Computed values

GGA-PBEsol gives Sr2TiSnO6 (strontium titanium tin oxide) [Fm-3m] (remark: doubtful) a hole effective mass (harmonic mean over directions) of 1.090 m_e.
r²SCAN+D3(BJ) predicts that HCl [I4mm] (at 1 GPa) (remark: doubtful) has a unit-cell parameter a of 3.700 Å and a volume change of -9.995 %.
GFN1-xTB (tight binding) gives InGa4As5 (indium gallium arsenide) [Imm2] (+1% (001) biaxial strain) an atomic volume of 24.4 A^3/atom.
revPBE predicts that half-Heusler LiZnAs [F-43m] has a bulk modulus B0 of 51 GPa.
GGA-PBEsol gives ScAlSi2O7 [C2] (remark: doubtful) a hole effective mass (harmonic mean over directions) of 2.741 m_e.
GGA-PBEsol gives the Mo-Al compound MoAl2 [I4/mmm] (remark: without LO-TO splitting) a highest-frequency Γ mode without LO–TO splitting of 317 cm^-1.
PET-OMat-S+D3(BJ) (machine-learned potential) predicts that Mg3P2 (magnesium phosphide) [P-3m1] has an atomic volume of 18.7 A^3/atom. Measurements on Mg3P2 (Pn-3m) find a volume of 20.75 Å³/atom (diffraction).
GGA-PBEsol gives FeBiI (iron bismuth iodide) [Pmn21] a theoretical band gap of 0.00 eV.
GGA-PBEsol gives Sr3HfMn2O9 (strontium hafnium manganese oxide) [P4mm] (-0.75% (001) biaxial strain) a density of electronic states g(E) within roughly 0.4 eV on either side of the Fermi level of 0.341 states/eV per atom, a spin polarisation near the Fermi level of -13.79 %, a largest local magnetic moment (spin contribution) of 2.634 μB, a strain energy Es of 0.218 meV atom⁻¹ and an average in-plane normal stress (+ tensile, − compressive) of -1.028 GPa.
GGA-PBE gives YAl3O6 [C2/m] (-3.6% biaxial strain in the (001) plane) a CBM effective mass of 0.42 m_e.
r²SCAN+rVV10 gives Sr2ZrTiO6 (strontium zirconium titanium oxide) [P4mm] (remark: doubtful: it includes the strain energy of another functional's geometry) a ΔHf of -3.57 eV atom⁻¹.
r²SCAN+D3(BJ) predicts that Hf3Zr2S3Se7 [P3m1] (+0.75% (0001) biaxial strain) has a unit-cell parameter a of 3.756 Å, a c of 30.38 Å, a density of 6.117 g/cc, a mean nearest-neighbor separation of 2.640 Å, a min. Hf–1NN distance of 2.556 Å and a longest center-to-vertex distance in the Hf coordination polyhedron of 2.682 Å.
GGA-PBEsol gives Pt6Si2Ge [P-6] a ΔHf of -0.58 eV atom⁻¹.
r²SCAN predicts that Cs4V2O5 (cesium vanadium oxide) [C2/c] has a magnetic moment of 0.00 Bohr magnetons per atom.
GGA-PBEsol predicts that GaAl3N4 (gallium aluminum nitride) [Cm] (+0.5% (001) biaxial strain) has an atomic volume of 10.8 A^3/atom.
HSE gives Pb2ZrTiO6 [P4mm] (-1% biaxial strain in the (001) plane) a theoretical direct gap Eg,dir of 3.927 eV.
optB88-vdW gives WMoO4 (tungsten molybdenum oxide) [P-6m2] a CBM effective mass of 0.67 m_e.
PET-MAD-S 1.6 (machine-learned potential) predicts that K3As [Fm-3m] has a min. optical phonon freq. at Γ (imag. as negative) of 68.66 cm^-1.
GGA-PBEsol predicts that the Mn-Fe-Pt-Cu compound Mn2FePtCu4 [Pmm2] has a magnetic moment of 1.28 Bohr magnetons per atom.
RPBE gives CsRbSnFI5 [Imm2] a theoretical band gap of 0.79 eV.
TPSS predicts that a sheet of TiS2 (remark: without LO-TO splitting) has a highest-frequency Γ mode without LO–TO splitting of 387 cm^-1.
GGA-PBE predicts that ZrSnSe4 [P-4m2] (at 2 GPa) has a theoretical band gap of 0.00 eV.
PET-OMat-S (machine-learned potential) gives a two-dimensional structure of HfSeTe (in-plane εxx = εyy = +3%) a min. optical phonon freq. at Γ (imag. as negative) of 62.46 cm^-1.
PET-MAD-S 1.6 (machine-learned potential) predicts that HfN [P63mc] (at 5 GPa) has a H − H(P63/mmc) of 399.4 meV atom⁻¹.
GGA-PBEsol predicts that NiIn2O4 (nickel indium oxide) [I4/mmm] (remark: doubtful) has a ΔHf of -1.03 eV atom⁻¹.
GFN1-xTB (tight binding) gives a two-dimensional structure of PtSe2 (platinum selenide) (in-plane εxx = εyy = +1%) a theoretical direct gap Eg,dir of 1.165 eV.
GGA-PBE gives Ga4P2AsSb [R3m] (lattice parameters set to In4P2AsSb values) a mean nearest-neighbor separation of 2.608 Å and a Ga-site bond length averaged over the 4 nearest neighbours of 2.682 Å.
r²SCAN gives SiGe [P63/mmc] (at 4 GPa) a DOS at EF of 0.326 states/eV per atom and an enthalpy relative to the zinc-blende phase of 367.2 meV atom⁻¹.
r²SCAN predicts that a two-dimensional structure of CrTaTe4 (chromium tantalum telluride) has an E_vac − EF of 4.61 eV.
r²SCAN gives Ca3H2I4 [I4/mmm] a unit-cell parameter a of 9.050 Å, a c of 8.595 Å, a density of 2.971 g/cc, a mean nearest-neighbor separation of 2.650 Å, a min. I–1NN distance of 3.051 Å and a longest center-to-vertex distance in the I coordination polyhedron of 3.203 Å.
MACE-MPA-0 (machine-learned potential) gives Mg2CdZnO4 [Pm] a ΔHf of -2.04 eV atom⁻¹.
PET-OMat-S (machine-learned potential) gives BaCaLuAsO6 [P42/mmc] (+1% (001) biaxial strain) an atomic volume of 13.3 A^3/atom.